β-InSe: theory against experiment

Lattice constant c: calculated: r2SCAN+D3(BJ) 16.96 Å; PBE+D3(BJ) 16.76 Å; rev-vdW-DF2 17.01 Å; r2SCAN+rVV10 16.95 Å; HSE06+D3 17.24 Å | measured: 16.66 Å (beta polytype, hexagonal, single crystal, X-ray diffraction); 16.62 Å (powder, X-ray diffraction); 16.64 Å
Band gap: calculated: HSE06@PBE 0.98 eV; LDA+SOC 0.20 eV; LDA 0.22 eV; vdW-DF-cx 0.27 eV; GW (G0W0@r2SCAN) 1.46 eV; GW (G0W0@PBEsol) 0.92 eV; PBE 0.35 eV; PBEsol 0.27 eV; r2SCAN 0.82 eV; TASK 1.54 eV; r2SCANh+D4 1.30 eV; GW (G0W0@PBE) 1.10 eV; r2SCAN+D3(BJ) 0.82 eV; HSE06 1.09 eV | measured: 1.34 eV (as the energy of the lowest free exciton, at 17 K, by optical absorption, on a single crystal)
Highest zone-center phonon (calculated without LO-TO splitting): calculated: PBE+D3(BJ) 224.4 cm⁻¹; PBEsol+D3(BJ) 237.4 cm⁻¹; SevenNet-0+D3(BJ) (machine-learned potential) 236.4 cm⁻¹; SevenNet-l3i5+D3(BJ) (machine-learned potential) 214.8 cm⁻¹; PBE+D4 226.4 cm⁻¹; rev-vdW-DF2 218.9 cm⁻¹; PBEsol+D3 231.4 cm⁻¹; optPBE-vdW 212.7 cm⁻¹; PET-OMAD-S+D3(BJ) (machine-learned potential) 229.8 cm⁻¹; rVV10 211.3 cm⁻¹; PET-OMat-S+D3(BJ) (machine-learned potential) 221.3 cm⁻¹; LDA 230.7 cm⁻¹; r2SCAN+D3(BJ) 228.4 cm⁻¹; r2SCAN+rVV10 228 cm⁻¹ | measured: 227 cm⁻¹ (micro-Raman at room temperature); 226.7 cm⁻¹ (single crystal, Raman)
Lattice constant a: calculated: rev-vdW-DF2 4.049 Å; r2SCAN+rVV10 4.016 Å; r2SCAN+D3(BJ) 4.021 Å; PBE+D3(BJ) 4.031 Å; HSE06+D3 4.027 Å | measured: 4 Å (β, exfoliated flakes, X-ray diffraction); 4.005 Å (beta polytype, hexagonal, single crystal, X-ray diffraction)
Density: calculated: vdW-DF3-opt2 5.41 g/cm³; LDA 5.74 g/cm³; rev-vdW-DF2 5.36 g/cm³; PBE+D3(BJ) 5.453 g/cm³; r2SCAN+rVV10 5.44 g/cm³; HSE06+D3 5.326 g/cm³; r2SCAN+D3(BJ) 5.421 g/cm³; optB86b-vdW 5.38 g/cm³; r2SCAN 5.21 g/cm³ | measured: 5.55 g/cm³ (hexagonal)
Electronic dielectric constant: calculated: r2SCAN+rVV10 shifted to the HSE06 gap 7.48; r2SCAN and r2SCAN+rVV10 7.08; r2SCAN+rVV10 with independent particles and r2SCAN+rVV10's gap 8.01; r2SCAN 7.08; r2SCAN+rVV10 and r2SCAN 7.08; HSE06 6.85 | measured: 6.7 (β, in the basal plane, 298 K, Lorentz oscillator reflectance fit)